First-principles data

According to HSE06, Cl substituting for F in Cs2CaMnF6 in Fm-3m (1 in 18) has a substitution energy of 2.47 eV.
According to PBEsol, substitutional iodine on the chlorine site (I_{Cl}) in potassium hexachloromanganate(II) in Im-3m, cubic (1 of 18 replaced) has a net spin moment of the cell of 15 μB and a largest spin moment on one atom of 4.440 μB.
According to r2SCAN, Ba2Sr6Mg in Immm, orthorhombic has a calculated band gap of 0.00 eV.
According to AM05, substitutional tungsten on the molybdenum site (W_{Mo}) in NbMoCr4 in F-43m, cubic (1 of 4 replaced) (remark: doubtful: it includes the strain energy of another functional's geometry) has a substitution energy of -0.16 eV.
At the GAM level, Hf5TiNi4Zn2 in I4/mmm, tetragonal (remark: doubtful: it includes the strain energy of another functional's geometry) shows an energy of formation of -0.21 eV/atom.
According to HSE06, potassium tetrafluoropalladate(II) in C2/m, monoclinic has a lattice constant a of 9.968 Å, a lattice constant b of 6.008 Å, a lattice constant c of 4.237 Å, a density of 3.417 g/cm³, a mean distance to the nearest neighbour of 2.177 Å and a β of the conventional cell of 93.44 °. Experimentally, K2PdF4 (C2/m) has a = 9.752, b = 5.976, c = 4.202 Å (single crystal, single-crystal structure determination, on the paper's own axes).
According to r2SCAN, a neutral hydrogen interstitial defect (H_{i}) in Ba3Pd4Au4 in I-42m, tetragonal (33-atom cell, chemical potentials of the pure elements) has a defect formation energy of -0.03 eV.
At the r2SCAN level, the (10-10) surface of MgZr6Bi2 in P-62m (6.7 Å film) shows a work function of 3.48 eV.
At the r²SCAN+D3(BJ) level, a sheet of PbMn2Br6 in C2/m (1 layer) shows an energy of formation of -1.31 eV/atom.
According to HSE06, substitutional cadmium on the indium site (Cd_{In}) in ordered In0.2Al0.8P in I-4m2, tetragonal (1 of 5 replaced) has a calculated widest gap near the Fermi level of 1.920 eV, a calculated gap between filled and empty levels of 0.000 eV, a net spin moment of the cell of 1 μB and a largest spin moment on one atom of 0.086 μB.
At the LDA level, an atomically thin sheet of Pd5SnSe2 in I4/mmm, tetragonal (2 monolayers) shows a calculated band gap of 0.00 eV.
According to PBEsol, a (001) thin film of Ti4CSb2 (thickness ≈ 14 Å, indices referred to the ordered cell, V substituted for the outermost Ti) (remark: doubtful) has a largest spin moment on one atom of 1.331 μB.
At the PBEsol level, neutral antisite silicon on the carbon sublattice (Si_{C}) (next to 1 Mo and 5 Ti) in Ti6Mo2SiC3 in C2, monoclinic (periodic cell with 24 atoms) shows a density of states within about 0.4 eV of the Fermi level of 0.698 states/eV per atom.
At the PBEsol level, AgTeCl5F in I4mm, tetragonal shows a volume of 29.3 Å³/atom.
According to HSE12s, the (311) face of Ra2Si in Fm-3m, cubic (9.7 Å thick film) has a work function of 1.99 eV.
According to HSE06, MgHg2Zn2Te5 in R3m has a calculated band gap of 1.03 eV.
According to PBEsol, a neutral Ge vacancy (5-fold site) in Zr3Ge3N8 in Imm2 (28-atom cell, from the pure elements) has a defect formation energy of 3.13 eV.
According to PET-OMat-S (machine-learned potential), HfV2P in Cmcm, orthorhombic has a volume of 15.0 Å³/atom.
At the HISS level, Ga2Al3As4Sb in Imm2, orthorhombic shows a calculated band gap of 1.82 eV.
According to r²SCAN+D3(BJ)-ATM, substitutional silver on the mercury site (Ag_{Hg}) in HgGeF6 in R-3, rhombohedral (1 of 4 replaced) has a net spin moment of the cell of 1 μB and a largest spin moment on one atom of 0.636 μB.
At the HSE06 level, substitutional platinum on the nickel site (Pt_{Ni}) in TaNbNi in Fmmm, orthorhombic (1 of 12 replaced) shows a density of states within about 0.4 eV of the Fermi level of 0.715 states/eV per atom.
At the HISS level, neutral antisite phosphorus on the platinum sublattice (P_{Pt}) in Y8Pt3PSe4 in R-3m, rhombohedral (periodic cell with 32 atoms) shows a density of states within about 0.4 eV of the Fermi level of 0.489 states/eV per atom.
At the r2SCAN level, ordered In0.5Ga0.5As in Cmmm, orthorhombic shows an energy of formation of -0.33 eV/atom.
At the r2SCAN level, LaTiIr2Ga in I-4m2, tetragonal shows a lattice constant a of 4.087 Å, a lattice constant c of 11.57 Å, a density of 11.01 g/cm³, a mean distance to the nearest neighbour of 2.693 Å and a shortest distance between two atoms of 2.571 Å.